crystal	symmetry	case	functional	result	measured
cubic VCoGa8	No. 221	-	r2SCAN, from the elastic constants	polycrystalline longitudinal sound velocity 5.41 km s⁻¹; shear-wave speed in the polycrystal 3.21 km s⁻¹; Debye characteristic temperature from elastic data 408 K	-
rhombohedral Rb3I2	No. 155	-	rev-vdW-DF2	V/N 60 Å³/atom	-
orthorhombic CaMgCu	No. 62	-	PBE	calculated density 3.08 g/cm3; cohesive energy per atom 2.45 eV per atom; N(EF) 0.53 per eV per atom	-
Gd2GaAlO6	R-3	-	r2SCAN+rVV10	calculated density 7.93 g/cm3; formation energy ΔEcp relative to the most competing phases 30 meV atom⁻¹; cohesive energy per atom 6.56 eV per atom	-
trigonal Ba2IrTaS6	No. 164	start: r²SCAN	G0W0 from r2SCAN	minimum over k of Ec(k) − Ev(k) in r2SCAN-based G0W0 2.00 eV; difference between the direct and fundamental band gaps (G0W0 from r2SCAN) 0.24 eV	-
MnNbSbO6	P-421m	-	r2SCAN+U	net magnetic moment μ 0.0 μ_B/atom	-
orthorhombic Na2MnTe2	No. 72	-	HSE06	V/N 30 Å³/atom	-
rhombohedral LuSc3O6	No. 146	-	r²SCAN	V/N 12 Å³/atom	-
rhombohedral Ni3C (nickel carbide)	No. 167	-	PBE	V/N 10 Å³/atom	-
monoclinic Nb2Mo3O14	No. 8	-	r2SCAN+U	formation energy per atom -2.3 eV per atom	-
calcite-type scandium borate	-	-	TASK	computed E_gap 5.5 eV	-
VP2O7	P21/c	-	r2SCAN+U	computed E_gap 1.1 eV	-
KO3	Imm2	-	r²SCAN	V/N 19 Å³/atom	KO3 (I4/mcm): volume = 16.64 Å³/atom (253 K, diffraction)
MoCl3	R-3	-	r2SCAN+rVV10	calculated density 3.64 g/cm3; formation energy ΔEcp relative to the most competing phases -88 meV atom⁻¹; cohesive energy per atom 3.75 eV per atom	MoCl3 (α, C2/m): density = 3.74 g/cm³
hexagonal BaSr2F6	No. 189	-	PBE0	computed minimum vertical gap between the valence and conduction bands 9.51 eV; calculated density 4.93 g/cm3	-
LiNb3Te6	P-3m1	-	r2SCAN+D4	formation energy per atom -0.6 eV per atom	-
millerite (nickel(II) sulfide)	-	-	r²SCAN	max. atomic moment 0.57 Bohr magnetons; magnetisation μ0M 0.00 T; magnitude of the spin polarization at the Fermi level 0.0 %; energy by which FM order is favored over the best competing order -5 meV per magnetic atom	NiS (hexagonal, P63/mmc): ordered moment = 1.7 μB (for Ni, neutron diffraction)
hexagonal TlLuF6	No. 174	-	r2SCAN, under hydrostatic pressure	bulk modulus K under hydrostatic loading 79 GPa	-
RbAuSe3	C2/c	-	r2SCAN+rVV10	V/N 30 Å³/atom	-
tetragonal Tl2CoPdCl6	No. 123	element: Pd	PBEsol+U+V (U and V by linear response)	band gap calculated with PBEsol+U+V 1.68 eV	-
cubic UOs2	No. 227	-	PBE	net magnetic moment μ 0.5 μ_B/atom	-
orthorhombic Pb2SnO4 (lead-tin yellow type I)	No. 55	-	r2SCAN+rVV10	net magnetic moment μ 0.0 μ_B/atom	-
orthorhombic Sc3NiCuSi	No. 36	-	r²SCAN	formation energy per atom -0.5 eV per atom	-
trigonal BaBi2O6	No. 162	-	r2SCANh	computed minimum vertical gap between the valence and conduction bands 2.81 eV; computed fundamental gap including spin–orbit effects 2.78 eV; calculated density 6.95 g/cm3; formation energy ΔEcp relative to the most competing phases -5 meV atom⁻¹	optical gap = 1.93 eV (diffuse reflectance), optical gap = 2.6 eV (diffuse reflectance)
tetragonal Rb2HgPdCl6	No. 87	-	r2SCAN+rVV10	computed E_gap 1.3 eV	-
tetragonal CsPt2Ga2	No. 139	-	r²SCAN	calculated density 8.25 g/cm3; cohesive energy per atom 3.95 eV per atom; N(EF) 0.48 per eV per atom	-
perovskite TmScO3	-	-	PBE	calculated density 7.13 g/cm3; formation energy ΔEcp relative to the most competing phases 49 meV atom⁻¹	-
GdCr2Ge2	I4/mmm	-	r²SCAN	formation energy per atom -0.5 eV per atom	-
monoclinic OsO4 (osmium tetroxide)	No. 15	-	HSE06	computed E_gap 4.7 eV	-
GdOsGa3	Pm-3m	-	r²SCAN	formation energy per atom -0.5 eV per atom	-
triclinic K3CoF6 (potassium hexafluorocobaltate(III))	No. 2	-	r2SCAN+U	computed E_gap 3.8 eV	-
Rb2CrF5	P4/mmm	-	r2SCAN+U	net magnetic moment μ 0.0 μ_B/atom	-